Formula & Space group & Functional & Remark & Result & experiment \\
\hline
LaTaO4 & I41/a & SevenNet-l3i5+D3(BJ) (machine-learned potential) & - & formation energy per atom -3.28 eV/atom & - \\
orthorhombic Zr$_{2}$Fe & Cmcm & EAM (force field) & - & average volume per atom 18.1 Å³ per atom & Zr2Fe (I4/mcm): volume 19.01 Å³/atom (diffraction) \\
monoclinic NaBaAgSnTe$_{2}$S$_{2}$ & C2 & PBEsol & - & conduction-band effective mass 0.54 mₑ & - \\
InGaSe2I2 & Cm & HSE06+D3(BJ) & without LO-TO splitting & top zone-centre optical mode 268 cm-1 & - \\